Calculated properties

Compound	Space group	System	Functional	Remark	Result	expt.
MgSiO3	Imm2	started as Imm2	rigid-ion Morse (force field)	without LO-TO splitting	maximum zone-center phonon frequency (no LO-TO splitting) 954 cm⁻¹	MgSiO3 (R-3): highest zone-centre phonon 802 cm⁻¹ (powder, 293 K, Raman spectroscopy)
SrCd2Ge2	I4/mmm	-	PBEsol	-	ΔEf -0.3 eV/atom	-
Pb2BiNbO6	P4/mmm	same cell size and shape as Ba2BiNbO6	MS2	-	electronic DOS in a window of about ±0.2 eV centered on the Fermi energy 0.172 states/eV per atom	-
SnGeSeTe	Pm	+5.4% shear strain between [100] and [010]	LDA	-	strain energy per atom 10.64 meV atom⁻¹; shear stress 2.451 GPa	-
NiAs-type TiSb	P63/mmc	-	PBEsol	without LO-TO splitting	maximum zone-center phonon frequency (no LO-TO splitting) 248 cm⁻¹	-
clinopyroxene CaCoSi2O6	-	+2% strain along [010], no Poisson relaxation	PBEsol	-	largest local magnetic moment (spin contribution) 2.609 μB; strain energy per atom 1.864 meV atom⁻¹; applied uniaxial stress (σ > 0 for tension) 3.166 GPa	unstrained CaCoSi2O6 (C2/c): ordered moment 3.3 μB (for Co, neutron powder diffraction)
NiCu3	R-3m	(0001) in-plane biaxial strain of +1%	PW91	-	electronic DOS in a window of about ±0.2 eV centered on the Fermi energy 0.533 states/eV per atom; Fermi-surface average of vF 5.327 10⁵ m/s	-
SnPbSe2	R-3m	-	PBE	-	computed band gap Eg 0.0 eV	-
Al6N5Sb	P3m1	-	LAK	doubtful	electronic DOS in a window of about ±0.4 eV centered on the Fermi energy 0.090 states/eV per atom	-
WReO6	P4/mmm	(110) in-plane biaxial strain of +1.5%	PBE	doubtful	strain energy per atom 7.696 meV atom⁻¹	-
ZrTa3Si2	Pmc21	(001) in-plane biaxial strain of -1.5%	PBE	-	cell parameter a 5.072 Å; lattice parameter b 6.189 Å; cell length c 6.363 Å; D_calc 11.48 g/cc; average nearest-neighbor distance 2.608 Å; shortest Zr–X distance (X in the first shell) 2.703 Å	-
delta-Pd2Al3	-	(11-20) in-plane biaxial strain of +3%	PET-OMat-S (machine-learned potential)	-	strain energy per atom 18.60 meV atom⁻¹; direction-averaged in-plane stress σip (positive for tension) 5.759 GPa	-
MoReSe4	P21/m	-	optB88-vdW	-	electronic DOS in a window of about ±0.4 eV centered on the Fermi energy 0.348 states/eV per atom	-
Ga3N2As	P3m1	(0001) in-plane biaxial strain of +1%	MS2	-	electronic DOS in a window of about ±0.2 eV centered on the Fermi energy 0.094 states/eV per atom	-
Cr3AgN	P-4m2	-	PBE	-	magnetization M 0.0 μB/atom	-
rhombohedral MoS2	-	+1% (0001) biaxial strain, out-of-plane dimension fixed	HSE06@PBE	-	computed band gap Eg 1.2 eV	-
Ba2TiZrO6	P4/mmm	under an applied pressure of 4.5 GPa	LDA	doubtful	electron effective mass 0.65 m₀	-
TaVCo6	P-6m2	-	r2SCAN	-	volume per atom 11 Å³/atom	-
K2La2SiC3O12	Pm	(001) in-plane biaxial strain of +1.5%	PET-OMat-S (machine-learned potential)	-	volume per atom 15 Å³/atom	-
orthorhombic Sr2Si	Pnma	(010) in-plane biaxial strain of +0.75%	PBE	-	computed band gap Eg 0.4 eV	-
Fe3CoPdNi	Amm2	uniaxial strain ∥ [001]: -1.5%	PBEsol	-	volume per atom 12 Å³/atom	-
Pb3ZrTi2O9	Cmmm	-	PBE+U	doubtful	electron effective mass 0.75 m₀	-
delta-TiCu	-	-	PBEsol	-	D_calc 6.778 g/cc; average nearest-neighbor distance 2.657 Å; cell parameter a 2.657 Å; cell length c 3.866 Å; ⟨d⟩ from the Ti site to its 12 NNs 2.683 Å	a = 3.14, c = 2.856 Å (diffraction); TiCu (amorphous): density 6.25 g/cm³
Mn2NCl	P3m1	-	MS2	-	electronic DOS in a window of about ±0.2 eV centered on the Fermi energy 0.227 states/eV per atom; Fermi-surface average of vF 2.081 10⁵ m/s; spin polarisation in the vicinity of the Fermi level -19.76 %; largest local magnetic moment (spin contribution) 3.300 μB	-